DFT results

2H-silicon carbide was studied in HSE06@PBE, where its computed smallest direct gap equals 5.081 eV. In experiments on SiC (3C, F-43m), the smallest direct gap is 6.0 eV (298 K). Within GFN1-xTB (tight binding), w-boron nitride [P63mc, No. 186] (+1% equibiaxial strain in (10-10)) is found to have a computed smallest direct gap of 9.296 eV. As measured, BN (hexagonal layered, P63/mmc) has a smallest direct gap of 6.36 eV (film, 300 K, photocurrent excitation spectroscopy). Within HSE06@PBE, orthorhombic ordered In0.5Ga0.5N [Pmc21, No. 26] (uniaxial [001] strain of -1%) is found to have a computed smallest direct gap of 1.458 eV. As measured, In0.5Ga0.5N (alloy, wurtzite, P63mc) has a band gap of 1.75 eV (film, 295 K, optical absorption). Within LDA, cubic cesium tin(IV) iodide [Fm-3m, No. 225] (remark: doubtful: the gap is so narrow that the bands may be crossed or inverted) is found to have a computed smallest direct gap of 0.101 eV. Within SCAN, monoclinic LiCuO2 [C2/m, No. 12] is found to have a computed smallest direct gap of 1.238 eV. Within GW (G0W0 from PBE), trigonal Al4TeSeS2 [P3m1, No. 156] (+1.5% equibiaxial strain in (0001)) is found to have a computed smallest direct gap of 2.341 eV. cubic CsGaO2 [Fd-3m, No. 227] (at 10 GPa) was studied in LDA, where its computed smallest direct gap equals 3.547 eV. Within PBEsol, low cristobalite (silica) is found to have a computed smallest direct gap of 5.571 eV. As measured, SiO2 (P42/mnm) has an optical gap of 8.75 eV (single crystal, 290 K, optical absorption threshold). orthorhombic ordered Ga0.5Al0.5As [Pmn21, No. 31] was studied in B3LYP+D3(BJ)-ATM, where its computed smallest direct gap equals 1.992 eV. cubic ordered Si0.625Ge0.375 [P-43m, No. 215] (at 1 GPa) was studied in r²SCAN, where its computed smallest direct gap equals 0.678 eV. rhombohedral HfGeSi4N8 [R3m, No. 160] (-2% equibiaxial strain in (10-10)) was studied in PBE0@PBE, where its computed smallest direct gap equals 3.488 eV. Within revPBE, trigonal ordered Cd0.5Zn0.5S [P3m1, No. 156] (-2.4% equibiaxial strain in (10-10)) is found to have a computed smallest direct gap of 1.411 eV. Within HSE06@PBE, hexagonal ordered W0.5Mo0.5Te2 [P-6m2, No. 187] is found to have a computed smallest direct gap of 1.339 eV. Within HSE06, a sheet of ZrTiP2Cl2 is found to have a computed smallest direct gap of 2.507 eV. rhombohedral Sn3ZnO4 [R3m, No. 160] (at 1 GPa) was studied in r²SCAN, where its computed smallest direct gap equals 1.731 eV. Within HSE06@PBE, orthorhombic InGaAlP3 [Imm2, No. 44] (+3% equibiaxial strain in (001)) is found to have a computed smallest direct gap of 1.959 eV. O3-NaRhO2 [R-3m, No. 166] (-3% equibiaxial strain in (0001)) was studied in PBE, where its computed smallest direct gap equals 1.427 eV. Experimentally, unstrained NaRhO2 (R-3m) has a band gap of 1.8 eV (298 K, UV-vis diffuse reflectance). A two-dimensional (2D) nanosheet of BiNbS2Se2 (in-plane ε_xx = ε_yy = +3%) was studied in PBEsol, where its computed smallest direct gap equals 0.616 eV. Within HSE06, hexagonal cadmium selenide (-1.2% equibiaxial strain in (0001)) is found to have a computed smallest direct gap of 1.157 eV. In experiments on unstrained CdSe (P63mc), the band gap is 1.8 eV (295 K). trigonal HfSi3O8 [P3, No. 143] (at 1.5 GPa) was studied in PBEsol, where its computed smallest direct gap equals 5.215 eV. TeSe5 [C2] was studied in HSE06@PBE, where its computed smallest direct gap equals 0.651 eV. half-Heusler ScPtSb [F-43m, No. 216] was studied in r²SCAN, where its computed smallest direct gap equals 1.068 eV. A two-dimensional (2D) nanosheet of ordered SnSe0.5S1.5 (in-plane ε_xx = ε_yy = +0.75%) was studied in HSE06@PBE, where its computed smallest direct gap equals 1.988 eV. orthorhombic K2Au2I3Cl3 [Fmm2, No. 42] was studied in BLYP+D3, where its computed smallest direct gap equals 0.317 eV. Within HSE06@PBE, orthorhombic ordered LiCl0.75Br0.25 [Cmmm, No. 65] is found to have a computed smallest direct gap of 6.565 eV. rhombohedral BiSbSeTe2 [R3m, No. 160] was studied in GW (G0W0 from PBEsol) (remark: doubtful: the gap is so narrow that the bands may be crossed or inverted), where its computed smallest direct gap equals 0.082 eV. monoclinic ordered Ga0.875Al0.125As [Cm, No. 8] (-1% equibiaxial strain in (100)) was studied in HSE06@PBE, where its computed smallest direct gap equals 1.053 eV. Cu2O [Pn-3m] (-1.5% uniaxial strain along [111]) was studied in PBEsol+D3, where its computed smallest direct gap equals 0.546 eV. Measurements on unstrained Cu2O (cuprite, Pn-3m) find a band gap of 2.17 eV (single crystal, 1.2 K, optical absorption). rhombohedral LuGa2AlSe6 [R3, No. 146] was studied in PBE, where its computed smallest direct gap equals 0.306 eV. Within HSE06, orthorhombic cadmium selenite [Pnma, No. 62] is found to have a computed smallest direct gap of 4.901 eV. M'-yttrium tantalate was studied in PBE0, where its computed smallest direct gap equals 6.816 eV. When YTaO4 (C2/c) is measured, the optical gap is 5.0 eV (single crystal, absorption edge from Tauc plots of polarized transmittance). Zn3S2Se [Imm2] was studied in LDA+U, where its computed smallest direct gap equals 1.659 eV.